Simulation summary

* BaCaMg4P4 (Cmmm): PET-OMAD-S (machine-learned potential) formation energy per atom -0.83 eV atom⁻¹
* Al₈C₂S₇O (Cm), -0.75% biaxial strain in the (010) plane: HSE06 largest S–ligand distance in the first coordination shell 2.402 Å, relative change in the (010) interplanar spacing 0.401 %
* HfZr2S6 (P-31m): rev-vdW-DF2 formation energy per atom -1.72 eV atom⁻¹
* C₆H₆ClN (P2₁/m): HSE06+D3(BJ) (remark: doubtful: it includes the strain energy of another functional's geometry) formation energy per atom -0.09 eV atom⁻¹
* VGe₂ (I4/mmm): RPA@r2SCAN formation energy per atom -0.12 eV atom⁻¹
* ZrPtSi₃ (P2/m): r2SCAN+rVV10 (remark: doubtful: it includes the strain energy of another functional's geometry) formation energy per atom -0.67 eV atom⁻¹
* SnZnSeTe (P2₁/m): r2SCAN+rVV10 calculated direct band gap 1.092 eV
* In5AsSb4 (R3m): LDA volume 32.7 Å3/atom
* Hg3Zn3SSe5 (P3m1), on the lattice of Hg3Cd3SSe5: TASK calculated VBM–CBM gap 0.60 eV
* Na₂GaH₅ (P4/mmm): r2SCAN volume 12.1 Å3/atom
* MgSnO3 (P4mm): rev-vdW-DF2 volume 13.9 Å3/atom
* Mg₂LaAu₂Ga₂ (R-3m): PET-MAD-S 1.6 (machine-learned potential) Hill-averaged shear modulus GH 39.81 GPa, Young's modulus (Voigt–Reuss–Hill average) 102.6 GPa, single-crystal elastic constant C11 154.3 GPa, single-crystal elastic constant C12 71.86 GPa, single-crystal elastic constant C13 46.73 GPa, single-crystal elastic constant C33 107.1 GPa
* YCo₂NiGa₄ (R-3m), -1% uniaxial strain along [0001]: r2SCAN calculated VBM–CBM gap 0.00 eV
* Cs₄TlSb₃ (Pmm2): PET-MAD-S 1.6 (machine-learned potential) B0 13 GPa
* C10H4F2O2S (Pnma): HSE06+D3 lattice parameter a 19.93 Å, b-axis length 11.51 Å, cell parameter along the c axis 3.791 Å, mass density 1.727 g/cm3, avg. NN distance rNN 1.258 Å; vs experiment: a = 19.837, b = 11.59, c = 3.708 Å (120 K, diffraction, on the paper's own axes)
* S (P3₂21), +4.5% biaxial strain in the (11-20) plane, other dimensions held: LDA calculated VBM–CBM gap 1.64 eV; vs experiment: unstrained S (Fddd): band gap = 2.65 eV (298 K)
* SrPbH₂O₂ClBr (P3m1), +1.6% uniaxial strain along [11-20]: HSE06 calculated direct band gap 4.801 eV, directionally averaged hole effective mass (harmonic mean) 1.754 mₑ, strain energy 0.601 meV per atom, tension-positive uniaxial stress 0.676 GPa
* Cs₃H₂F (Immm): GW (G0W0@PBEsol) calculated direct band gap 4.982 eV, optical transition energy (median) 13.30 eV
* Sc₄CSeS₂ (Cccm): v2-sregTM near-Fermi-level density of states (DOS, window half-width ≈ 0.4 eV) 0.370 states/eV per atom
* Ag3Ge (Pmmn): BEEF-vdW (remark: doubtful: it includes the strain energy of another functional's geometry) formation energy per atom 0.11 eV atom⁻¹
* In2ZrSe3 (P21/m), +2.4% biaxial strain in the (010) plane, other dimensions held: rev-vdW-DF2 (remark: doubtful: the gap is so narrow that the bands may be crossed or inverted) calculated direct band gap 0.096 eV
* ZrVS₄ (P-3m1): r2SCAN+D3(BJ)-ATM volume 20.2 Å3/atom
* V₂Fe₂PtNi₃ (I4mm): LDA net spin moment 0.72 μB/atom
* Hf₂Pt₂GaBi (P-4m2): r2SCAN formation energy per atom -0.90 eV atom⁻¹